Computed values

Q: What does PBEsol give for rhombohedral BiKSSe in R3m, #160?
A: The formation energy is -0.8 eV/atom.

Q: What does AM05 give for tetragonal Ba$_{2}$BiNSr in P4/mmm, #123?
A: The shear modulus (VRH average) is 29.00 GPa, the Young's modulus (Voigt–Reuss–Hill average) is 69.96 GPa, the stiffness matrix element C11 is 74.95 GPa, the stiffness matrix element C12 is 20.44 GPa, the stiffness matrix element C13 is 20.87 GPa and the stiffness matrix element C33 is 83.63 GPa.

Q: What does PBEsol give for geikielite (magnesium titanium trioxide) (+1% (11$\bar{2}$0) biaxial strain) (remark: without LO-TO splitting)?
A: The top zone-centre optical mode is 695 cm-1.
Experiment gives unstrained MgTiO3 (R-3) a highest zone-centre phonon of 714 cm⁻¹ (powder, 293 K, Raman spectroscopy).

Task: estimate the BEEF-vdW result for PtRh in R-3m.
Answer: cell volume per atom 15 Å3/atom

Task: estimate the PBEsol result for monoclinic ordered Sr$_{2.5}$Ca$_{0.5}$Ag$_{2}$Zn in C2/m, #12 (under 2 GPa) (remark: without LO-TO splitting).
Answer: top zone-centre optical mode 174 cm-1

Task: estimate the r2SCAN result for monoclinic Cd$_{2}$HgSe$_{3}$ in Cm, #8.
Answer: cell volume per atom 29 Å3/atom

Task: estimate the PBEsol result for rhombohedral BaPbSe$_{2}$ in R$\bar{3}$m, #166.
Answer: cell volume per atom 32 Å3/atom

Q: What does PBEsol give for tetragonal CaCs$_{2}$H$_{4}$ in I4/mmm, #139?
A: The wavenumber of the lowest-lying optical phonon at the Brillouin zone centre (negative if imaginary) is 50.31 cm-1, the mean clamped-ion dielectric constant is 3.423, the long-wavelength refractive index n$_{∞}$ averaged over polarisation directions is 1.850 and the birefringence Δn (n$_{e}$ − n$_{o}$) is -0.019.

Q: What does r2SCAN give for NbSiAs in P4/nmm?
A: The average DOS within approximately ±0.2 eV of the Fermi level is 0.184 states/eV per atom, the direction-averaged ω$_{p}$ is 2.090 eV, the bare in-plane plasma frequency ω$_{p}$,ab is 2.173 eV, the bulk resistivity × MFP, directional mean is 53.56 10⁻¹⁶ Ω m² and the resistivity–mean free path product in the basal plane is 48.67 10⁻¹⁶ Ω m².

Task: estimate the vdW-DF3-opt1 result for hexagonal Cl$_{2}$FY in P6$_{3}$/mmc, #194.
Answer: calculated energy band gap 4.2 eV

Task: estimate the PBE0 result for BeNa2I3Br in Cm (on the lattice of BeAg2I3Br).
Answer: calculated direct band gap 5.534 eV

Q: What does r2SCAN give for monoclinic Ga$_{4}$Se$_{7}$Sr in C2/c, #15 (remark: without LO-TO splitting)?
A: The top zone-centre optical mode is 290 cm-1.

Task: estimate the r2SCAN result for rhombohedral CdCN$_{2}$ (cadmium carbodiimide) in R$\bar{3}$m, #166 (+1.5% uniaxial deformation along [11$\bar{2}$0]).
Answer: calculated direct band gap 2.740 eV

Task: estimate the PBEsol result for triclinic Lu$_{5}$O$_{12}$ScTa in P1, #1.
Answer: formation energy -3.4 eV/atom

Q: What does PET-MAD-S 1.6 (machine-learned potential) give for K2CdTe2 in Ibam?
A: The shear modulus (VRH average) is 7.81 GPa, the Young's modulus (Voigt–Reuss–Hill average) is 20.27 GPa, the Hill-averaged Poisson ratio is 0.298, the isotropic aggregate V$_{P}$ is 2.640 km/s, the polycrystalline transverse sound velocity is 1.417 km/s and the Θ$_{D}$ (elastic) is 140.0 K.

Task: estimate the PBEsol on HSE06 bands + SOC result for AlTe in R3m (at 6 GPa).
Answer: spherically averaged electron mobility μ$_{n}$ (300 K) 151.3 cm²/Vs, μ$_{e}$,ab (300 K) 150.2 cm²/Vs, μ$_{n}$ (∥ c, T = 300 K) 153.6 cm²/Vs, one-third of the trace of the hole mobility tensor at 300 K 554.3 cm²/Vs, basal-plane hole mobility at 300 K 285.2 cm²/Vs and out-of-plane (c-axis) hole mobility at 300 K 1093 cm²/Vs

Q: What does GW (G₀W₀@HSE06) give for stannite Cu2CdSiTe4 in I-42m (+2% biaxial strain in the (110) plane)?
A: The calculated energy band gap is 1.0 eV.

Task: estimate the optB88-vdW result for Mg3Sc3Pt2 in P-62m (remark: doubtful).
Answer: average DOS within approximately ±0.2 eV of the Fermi level 0.759 states/eV per atom

Task: estimate the GFN1-xTB (tight binding) result for rhombohedral ordered PbS$_{0.25}$Se$_{0.5}$Te$_{0.25}$ in R3m, #160 (under 6 GPa) (remark: without LO-TO splitting).
Answer: top zone-centre optical mode 281 cm-1

Task: estimate the M06-SX result for tetragonal CuNiZr$_{4}$ in P4/mmm, #123.
Answer: average DOS within approximately ±0.2 eV of the Fermi level 0.392 states/eV per atom

Task: estimate the PBEsol result for tetragonal ZnZr in P4/nmm, #129.
Answer: average DOS within approximately ±0.2 eV of the Fermi level 0.690 states/eV per atom, average electron speed at the Fermi level 3.781 10⁵ m/s, direction-averaged ω$_{p}$ 4.657 eV, bare in-plane plasma frequency ω$_{p}$,ab 5.119 eV, bulk resistivity × MFP, directional mean 11.16 10⁻¹⁶ Ω m² and resistivity–mean free path product in the basal plane 8.893 10⁻¹⁶ Ω m²

Q: What does r2SCAN+D3(BJ) give for Mo2S3Te in Pm?
A: The hole effective mass (harmonic mean over directions) is 0.960 mₑ.

Q: What does r2SCAN give for Al3P2As in P-4m2 (at 2 GPa) (remark: without LO-TO splitting)?
A: The top zone-centre optical mode is 485 cm-1.

Q: What does r2SCAN give for monoclinic Mo$_{5}$Nb$_{3}$ in C2, #5?
A: The cell volume per atom is 16 Å3/atom.